DFT results

bismuth selenobromide in Pnma, no. 62, -1.6% uniaxial strain along [100] by PBE+D3(BJ) => cell parameter a 8.088 angstrom, cell parameter along the b axis 4.107 angstrom, cell length c 10.55 angstrom, mass per unit volume 6.972 g/cm3, mean nearest-neighbour (NN) spacing 2.866 angstrom, minimum first-shell distance around Br 3.079 angstrom [expt.: BiSeBr (Pnma): a = 8.214, b = 4.108, c = 10.477 Å (powder XRD, on the paper's own axes); unstrained BiSeBr (Pnma): density = 6.94 g/cm³ (298 K, X-ray)]
NbTi3O8 in P2/m, no. 10 by DFT-PBE (remark: doubtful) => average DOS within approximately ±0.4 eV of the Fermi level 0.324 states/eV per atom
selenium in Pm-3m, no. 221 by PBE+D4 => volume per atom 21.8 Å³/atom [expt.: Se (P21/c): volume = 28.47 Å³/atom (173 K, diffraction)]
Zn3InScO6 in R3m, no. 160 by DFT-r2SCAN => mass per unit volume 5.505 g/cm3, mean nearest-neighbour (NN) spacing 1.989 angstrom, cell parameter a 3.357 angstrom, cell length c 41.91 angstrom, avg. NN distance at the Sc site (5 neighbors) 2.013 angstrom
LuScSi2O7 in C2, -1.6% biaxial strain in the (010) plane by MACE-MPA-0 (machine-learned potential) => E_strained − E_unstrained 5.168 meV per atom, average of the two in-plane principal stresses (tension taken as positive) -4.228 GPa
SiGe7 in Amm2, no. 38 by DFT-r2SCAN => cell parameter a 3.986 angstrom, cell parameter along the b axis 9.794 angstrom, cell length c 9.740 angstrom, mass per unit volume 4.686 g/cm3, mean nearest-neighbour (NN) spacing 2.429 angstrom
CdHgAsF in P-6m2, no. 187 by DFT (LDA) (remark: doubtful: it includes the strain energy of another functional's geometry) => E_f -0.72 eV per atom
CoTi2O4 in Fd-3m, no. 227 by PBE+U => highest spin magnetic moment among all atomic sites 2.540 μB
FeTeS in P21/c, no. 14, +2% uniaxial strain along [010] by DFT-PBE => E_strained − E_unstrained 3.950 meV per atom, tension-positive uniaxial stress 3.556 GPa
K2AgCoF6 in Fm-3m, no. 225 by DFT-r2SCAN (remark: doubtful: the average over energy may be far from the value at the Fermi level itself, and can even change the other way) => average DOS within approximately ±0.2 eV of the Fermi level 0.993 states/eV per atom
Cu2GaAlO4 in Pnnm, no. 58, -4.5% biaxial strain in the (001) plane by DFT-PBEsol => E_strained − E_unstrained 64.70 meV per atom, average of the two in-plane principal stresses (tension taken as positive) -22.90 GPa
PtPdTe4 in P21/c, no. 14, +2.4% uniaxial strain along [001] by DFT-r2SCAN => volume per atom 24.8 Å³/atom
CsCdSb in P4/nmm, no. 129 by DFT-PBEsol => second-order elastic constant C33 26.25 GPa, second-order elastic constant C44 6.47 GPa, isotropic Poisson ratio (VRH) 0.271, speed of sound (longitudinal, polycrystalline) 2.401 km s⁻¹, transverse sound velocity vt of the polycrystalline aggregate 1.345 km s⁻¹, Debye temperature ΘD from the average sound velocity 135.8 K
tungsten mononitride in P-6m2, no. 187, on the lattice of NbN by DFT-r2SCAN => average DOS within approximately ±0.2 eV of the Fermi level 0.537 states/eV per atom, mean magnitude of the group velocity on the Fermi surface 6.669 10⁵ m/s
Sn6S in P-31c, no. 163, +1% biaxial strain in the (0001) plane by GFN1-xTB (tight binding) => volume per atom 20.2 Å³/atom
Zn6WTeN8 in Pm, no. 6, -2.4% uniaxial strain along [001] by HSE06@PBE => calculated lowest direct bandgap 2.766 eV
Cd2CrO4 in I4/mmm, no. 139 by DFT-PBE => E_f -1.24 eV per atom
cubic barium titanate in Pm-3m, no. 221, +2.4% biaxial strain in the (001) plane by GW (G0W0@LDA) => calculated energy gap 2.89 eV [expt.: unstrained BaTiO3 (Pm-3m): band gap = 3.41 eV (thermal gap from high-temperature equilibrium conductivity (above 600 C), conductivity minimum vs PO2)]
Pb4Sb2S5Te2 in R-3m, no. 166 by rev-vdW-DF2 (remark: doubtful: the gap is so narrow that the bands may be inverted) => hole conductivity effective mass (directional harmonic mean) 0.100 m_e
Li7NbAs4 in C2/c, no. 15 by rSCAN (remark: doubtful: it includes the strain energy of another functional's geometry) => E_f -0.82 eV per atom
W4S7Te in P3m1, +1.5% uniaxial strain along [11-20] by GFN1-xTB (tight binding) => E_strained − E_unstrained 2.401 meV per atom, tension-positive uniaxial stress 2.919 GPa
AlSbO4 in P3121, at 6 GPa by DFT-PBE => calculated lowest direct bandgap 2.525 eV
Li4AgInSn2 in R-3m, no. 166, -0.75% uniaxial strain along [11-20] by DFT-PBE => cell parameter a 4.731 angstrom, cell length c 23.17 angstrom, mass per unit volume 5.447 g/cm3, mean nearest-neighbour (NN) spacing 2.831 angstrom, minimum first-shell distance around Ag 2.835 angstrom, maximum first-shell bond length around silver 2.879 angstrom
LiVAsO5 in Pnma, no. 62, +0.75% uniaxial strain along [100] by SevenNet-0 (machine-learned potential) => E_strained − E_unstrained 0.092 meV per atom, tension-positive uniaxial stress 0.314 GPa
wurtzite zinc sulfide by DFT-r2SCAN (remark: without LO-TO splitting) => highest phonon wavenumber at q = 0 (without LO–TO splitting) 342 cm-1 [expt.: ZnS (F-43m): highest zone-centre phonon = 277 cm⁻¹ (Raman scattering at room temperature)]
T2-V5B2Si, +2.4% uniaxial strain along [100] by optB88-vdW => average DOS within approximately ±0.4 eV of the Fermi level 0.516 states/eV per atom
In7PAs6 in R3, +3% biaxial strain in the (11-20) plane, other dimensions held by PET-OMat-S (machine-learned potential) => E_strained − E_unstrained 18.31 meV per atom, average of the two in-plane principal stresses (tension taken as positive) 3.093 GPa
niobium carbide in P63mc, no. 186 by DFT-r2SCAN => calculated energy gap 0.00 eV [expt.: NbC (Fm-3m): band gap = 0 eV (a metal, no gap)]
WMoTe4, two-dimensional crystal, -1.6% biaxial strain in its plane by DFT-PBE => EA 3.57 eV
GaAlO3 in R3, no. 146 by DFT (LDA) (remark: doubtful: it includes the strain energy of another functional's geometry) => relative energy E_rel (reference: R32 ordering) -2.457 meV per atom
Pt3Pd in Cmmm, no. 65, +1% uniaxial strain along [100] by AM05 => calculated energy gap 0.00 eV
antiperovskite ErRh3C by DFT-PBEsol => mass per unit volume 11.65 g/cm3, mean nearest-neighbour (NN) spacing 2.226 angstrom, cell parameter a 4.112 angstrom, avg. NN distance at the Er site (12 neighbors) 2.908 angstrom